- titanium(III) oxychloride (Pmmn): LDA formation energy -2.65 eV per atom; vs experiment: formation enthalpy = -761.5 kJ/mol, or -2.631 eV/atom (FeOCl type, 298 K)
- α-arsenic tritelluride (C2/m): vdW-DF2, Reuss's bound, as under hydrostatic pressure B0 16 GPa; vs experiment: bulk modulus = 24 GPa (powder, high-pressure X-ray diffraction)
- Ba2CoWO6 (Fm-3m): PBE+U electronic part of the relative permittivity (εel) 5.07
- chalcopyrite zinc germanium phosphide: PBE+D3 volume per atom 19.8 Å³ per atom; vs experiment: volume = 20.05 Å³/atom (diffraction)
- zinc-blende GaSb (F-43m): PBEsol longitudinal sound speed cl 4.09 km s⁻¹, transverse sound velocity vt 2.37 km s⁻¹, characteristic Debye temperature Θ 255 K; vs experiment: longitudinal speed of sound = 4.3 km/s, transverse speed of sound = 2.52 km/s, Debye temperature = 266 K (zincblende, 300 K)
- 3R-cuprous aluminate: BLYP (remark: of the electrons alone, at long wavelengths) refractive index 2.29, optical anisotropy Δn 0.263
- SnP2S6 (R3): revPBE+D3 lattice constant a 5.937 Å, lattice constant c 18.590 Å; vs experiment: a = 5.999, c = 19.424 Å (layered rhombohedral R3, hexagonal setting)
- alpha-tin monoxide: r2SCAN+D3 calculated direct band gap 2.26 eV; vs experiment: smallest direct gap = 2.27 eV
- calcite-type cadmium carbonate: r2SCAN polycrystalline elastic modulus E 96.7 GPa, effective isotropic Poisson ratio 0.346, elastic constant C11 192 GPa, elastic constant C12 98.9 GPa, elastic constant C13 79.2 GPa, elastic constant C33 105 GPa
- rock-salt BaO (Fm-3m), on the r2SCAN structure: evGW0 calculated energy band gap 4.06 eV; vs experiment: band gap = 4.0 eV (rocksalt)
- H-phase Ti2CS: HSEsol rigidity modulus μ of the isotropic aggregate 156 GPa, polycrystalline elastic modulus E 375 GPa, effective isotropic Poisson ratio 0.204, elastic constant C11 385 GPa, elastic constant C12 119 GPa, elastic constant C13 119 GPa; vs experiment: shear modulus = 129 GPa (polycrystal, sound velocity), Young's modulus = 292 GPa (hexagonal MAX phase, polycrystal, 298 K, sound velocities), Poisson's ratio = 0.16 (ultrasonic pulse-echo sound velocities)
- matlockite-type barium chloride fluoride: B3LYP B0 41 GPa; vs experiment: bulk modulus = 44 GPa (single crystal, 298 K, ultrasonic pulse echo and Brillouin scattering)
- aluminium oxyhydroxide (Pmn2_1): revPBE volume per atom 7.5 Å³ per atom; vs experiment: volume = 7.05 Å³/atom (diffraction)
- siderite (FeCO3) (R-3c): PBE+U formation energy -1.72 eV per atom; vs experiment: formation enthalpy = -740.57 kJ/mol (siderite, 298 K)
- magnesite (magnesium carbonate): BEEF-vdW elastic constant C33 139 GPa, elastic constant C44 48.7 GPa, elastic constant C66 84.0 GPa; vs experiment: C33 = 156 GPa (ultrasonic), C44 = 54.8 GPa (magnesite), C66 = 93 GPa (Brillouin scattering)
- orthorhombic platinum monogermanide: vdW-DF2 volume per atom 19.2 Å³ per atom; vs experiment: volume = 16.14 Å³/atom (diffraction)
- CsGdHgSe3 (Cmcm): r2SCAN0 formation energy -1.54 eV per atom
- galena (lead(II) sulfide) (Fm-3m): LAK longitudinal sound speed cl 3.63 km s⁻¹, transverse sound velocity vt 2.06 km s⁻¹, characteristic Debye temperature Θ 220 K; vs experiment: longitudinal speed of sound = 3.45 km/s (300 K, ultrasonic pulse-echo), transverse speed of sound = 1910 m/s, or 1.91 km/s (NaCl type), Debye temperature = 225 K (cubic NaCl, calorimetric, three-dimensional Debye fit, 50 K to room temperature)
- GdAlO3 perovskite (Pnma): HSEsol spin magnetic moment of Gd 6.87 μ_B; vs experiment: ordered moment = 6.1 μB (for Gd, below 0.83 of the Néel temperature, neutron diffraction)
- double perovskite barium gadolinium niobate (I4/m): PBE+D3 magnetization M 0.70 μB per atom
- lithium thioindate (Pna2_1), using the r²SCAN-relaxed structure: r2SCAN with independent particles and HSE06's gap, where absorption reaches 1 per μm calculated Eg^opt 3.34 eV; vs experiment: band gap = 3.54 eV (single crystal)
- zinc blende aluminum phosphide: RPBE electronic part of the relative permittivity (εel) 7.97; vs experiment: electronic permittivity = 7.5 (zinc-blende)
- cubic barium stannate (Pm-3m): BLYP elastic constant C33 223 GPa, elastic constant C44 86.0 GPa, elastic constant C66 86.0 GPa
- CsSmCdSe3 (Cmcm): vdW-DF2 (remark: 4f levels left out) calculated energy band gap 1.68 eV; vs experiment: band gap = 2.47 eV (single crystal, (010) face)